LiAlTe2 in I-42d was studied in HSEsol, where its calculated band gap equals 2.96 eV.

Within r2SCAN+rVV10, CuAlCr2Te4 in I-4 is found to have a calculated band gap of 0.00 eV.

Ba2MnFeO5 in Aem2 was studied in PBE+U, where its calculated band gap equals 1.19 eV.

CoVO3 in Cmcm was studied in HSE06, where its calculated band gap equals 3.48 eV.

NaI in Fm-3m was studied in HSE06, where its calculated band gap equals 4.78 eV. When it is measured, the band gap is 5.89 eV.

Within HSE06, Lu2O2(SO4) in C2/c is found to have a calculated band gap of 7.32 eV.

Within vdW-DF-cx, NbHSe2 in R3m is found to have a calculated band gap of 1.20 eV.

Within HSE06, Ca6PtI10 in P-1 is found to have a calculated band gap of 3.07 eV.

BiIrS in P213 was studied in HSE06, where its calculated band gap equals 1.41 eV.

Cs3Li2In3Br12 in P-4m2 was studied in r²SCAN, where its calculated band gap equals 2.22 eV.

Within r²SCAN, Be3O(CN2)2 in P-3m1 is found to have a calculated band gap of 2.62 eV.

Within HSE06, Ba2MnIF5 in Immm is found to have a calculated band gap of 5.68 eV.

Within r²SCAN, KGdTe4 in P4/nbm is found to have a calculated band gap of 0.49 eV.

TlC4O2F2 in P-1 was studied in HSE06, where its calculated band gap equals 3.66 eV.

Within HSE06, SiB3O6 in P-6 is found to have a calculated band gap of 7.26 eV.

Within HSE06, chalcopyrite LiInS2 is found to have a calculated band gap of 3.30 eV. As measured, LiInS2 (Pna21) has a band gap of 3.6 eV.

Within r2SCAN+U, MgMnReTcO6 in P1 is found to have a calculated band gap of 1.13 eV.

Within DD-r2SCANH with spin-orbit coupling, RbCuHfS3 in Cmcm is found to have a calculated band gap of 1.91 eV. Experiment gives it a band gap of 1.7 eV (powder, diffuse reflectance).

Within r²SCAN, anti-Th3P4-type Pr4As3 (remark: 4f levels left out) is found to have a calculated band gap of 0.00 eV.

Cs2NbHO3 in Cm was studied in HSE06, where its calculated band gap equals 3.89 eV.

Within GW (G0W0@r2SCAN), RbGaH2 in Cmcm is found to have a calculated band gap of 2.07 eV.

Within r2SCAN+U, Na5Lu3Fe2O10 in C2/m is found to have a calculated band gap of 2.26 eV.

Within GGA-PBEsol, CsGaH4 in Pnma is found to have a calculated band gap of 4.79 eV.

Within HSE06, RbLiCd3S4 in Cm is found to have a calculated band gap of 2.62 eV.

Nb2FeSi2 in P4/mbm was studied in r²SCAN, where its calculated band gap equals 0.00 eV.

Within r2SCANh, Sr3TeO4I2 in Amm2 is found to have a calculated band gap of 4.30 eV.

Within HSE06, ordered Na0.2Li0.8F in C2/m is found to have a calculated band gap of 10.26 eV.

Within r²SCAN, BeB2O4 in R-3 is found to have a calculated band gap of 8.28 eV.

NaSbTeSe in Cm was studied in HSE06+D3, where its calculated band gap equals 0.43 eV.

Within r2SCAN+rVV10, RbBe3O2N in Amm2 is found to have a calculated band gap of 1.58 eV.

Within r²SCAN, ordered Mg0.875Zn0.125 in Im-3m is found to have a calculated band gap of 0.00 eV.

ordered Ba0.5Sr0.5HfTe3 in Pmn21 was studied in HSE06, where its calculated band gap equals 0.95 eV.